First-principles data

compound & symmetry & system & theory & remark & ionization potential [eV] & experiment \\
\hline
AuAlAsBr & Cc & (0 1 0)-oriented surface, thickness t = 13.7 Å & PBEsol & - & 5.3 & - \\
ordered Mg$_{0.25}$Zn$_{0.75}$O & Amm2 & (0 1 0)-oriented surface, thickness t = 7.9 Å & PBE+D3(BJ) & - & 5.9 & - \\
ZrSnS4 & P2/m & sheet, 1 layer & r2SCAN+D3(BJ) & - & 6.9 & - \\
GeSi2C2Sn & P3m1 & (11-20) surface, 3.5 Å film & PBE+D3 & - & 4.5 & - \\
ordered In$_{0.5}$Ga$_{0.5}$S$_{0.5}$Se$_{0.5}$ & R3m & 2D sheet, 2-layer slab & PBE+D3 & doubtful & 5.3 & - \\
GeSi$_{5}$ & I$\bar{4}$m2 & (1 0 0)-oriented surface, H-passivated thin film, t = 5.8 Å & HSE06@PBE & - & 5.2 & - \\
HfSSe & P2$_{1}$/m & 2D sheet, 2-layer slab & HSE06@PBE & - & 6.3 & - \\
MoSeTe & R3m & 2D sheet, 3-layer slab & LDA & doubtful & 5.5 & - \\
beta-MgCl$_{2}$ & P$\bar{3}$m1 & 2D sheet, 1 ML & PBE0 & - & 9.6 & - \\
CaCl$_{2}$ & - & film with its surfaces parallel to the (111) planes, thickness ≈ 8 Å, I substituted for the outermost Cl & r2SCAN & - & 7.4 & - \\
MoSTe & - & 2D sheet & PBEsol & doubtful & 5.9 & - \\
zinc-blende GaP & F-43m & (110) surface, 15.4 Å film & r2SCAN & - & 5.5 & ionisation energy 5.95 eV ((110) face) \\
tetradymite-type Sb$_{2}$SeTe$_{2}$ & - & 2D sheet, 2-layer slab & PBEsol+D3(BJ) & - & 4.8 & - \\
MgCd$_{2}$S$_{3}$ & Imm2 & (0 1 0)-oriented surface, thickness t = 18.4 Å & PBEsol & - & 6.3 & - \\
chalcopyrite CuInSe$_{2}$ & I$\bar{4}$2d & (1 1 0)-oriented surface, thickness t = 4.1 Å & PBE & - & 5.3 & CuInSe2 (I-42d): ionisation energy 5.65 eV (single crystal, (011) face, photoelectron spectroscopy) \\
CsTlClBr & P4mm & (110) surface, 6.9 Å film & HSE06@PBE & - & 5.8 & - \\
InAlO$_{3}$ & R3c & (11$\bar{2}$0)-oriented surface, thickness t = 7.7 Å & PBEsol & - & 6.6 & - \\
wurtzite ZnTe & P6$_{3}$mc & (11$\bar{2}$0)-oriented surface, thickness t = 4.3 Å & BLYP & - & 5.2 & ZnTe (cubic): ionisation energy 5.76 eV (298 K, photoelectric threshold) \\
ordered In$_{0.8}$Ga$_{0.2}$As$_{0.4}$Sb$_{0.6}$ & R3m & (11$\bar{2}$0)-oriented surface, thickness t = 4.5 Å & PBE & - & 5.0 & - \\
ordered Cd$_{0.25}$Zn$_{0.75}$O & Cm & (0 1 0)-oriented surface, thickness t = 5.0 Å & PBE0@PBE & - & 7.7 & - \\
InGa$_{2}$N$_{3}$ & Cmc2$_{1}$ & (1 1 0)-oriented surface, thickness t = 9.9 Å & PBEsol+D3(BJ) & - & 5.5 & - \\
α-SnO & - & 2D sheet, 2-layer slab & PBE+D3(BJ) & - & 4.5 & SnO (P4/nmm): ionisation energy 4.65 eV (film, p-type, measured in air, photoelectron spectroscopy in air) \\
Sc$_{2}$TiSiO$_{7}$ & Cm & (0 1 0)-oriented surface, thickness t = 8.7 Å & PBEsol & - & 6.4 & - \\
LaNbO$_{4}$ & I4$_{1}$/a & (0 0 1)-oriented surface, thickness t = 5.8 Å & optB88-vdW & - & 6.7 & - \\
HfO2 & P42/nmc & (100) surface, 3.6 Å film & PBEsol & - & 6.2 & - \\
Ga5P4As & Imm2 & (100) surface, 5.9 Å film & LDA & - & 5.5 & - \\
KO3Br & R3m & (11-20) surface, 9.1 Å film & r2SCAN & - & 6.8 & - \\
Li$_{2}$NbBiO$_{6}$ & R$\bar{3}$ & (11$\bar{2}$0)-oriented surface, thickness t = 7.9 Å & PBE & - & 7.0 & - \\
Sc$_{2}$In$_{3}$AlN$_{6}$ & - & film with its surfaces parallel to the (010) planes, ca. 10 Å thick, in the ordered crystal's own setting & HSE03 & - & 4.3 & - \\
marcasite-type FeSe2 & Pnnm & (010) surface, 8.7 Å film & r2SCAN & doubtful & 5.1 & - \\
NbS$_{2}$I$_{2}$ & - & tellurium atom occupying an iodine lattice site in a sheet, 25% Te doping & r2SCAN & - & 5.6 & - \\
MgGeN$_{2}$ & R3m & (11$\bar{2}$0)-oriented surface, thickness t = 4.8 Å & HSE06@PBE & - & 6.0 & - \\